First-principles data

At the RPBE level, InP (biaxially strained by +1.5% in the (001) plane, cell otherwise fixed) shows a calculated band gap of 0.2 eV. When unstrained InP (F-43m) is measured, the band gap is 1.35 eV (300 K).

At the PBE0 level, rock-salt KBr (Fm-3m) shows a calculated band gap of 6.5 eV. In experiments on it, the band gap is 7.4 eV (rock salt, mostly low-temperature values).

According to r2SCAN meta-GGA, ceria (CeO$_2$) (under biaxial strain of +2.25% in the (001) plane) has a calculated band gap of 2.0 eV. Experiment gives unstrained CeO2 (fluorite, Fm-3m) a band gap of 3.25 eV (powder, diffuse reflectance).

According to HSE06@PBE, Be$_2$MgN$_2$ (P-3m1) (under 1.5 GPa) has a calculated band gap of 5.5 eV.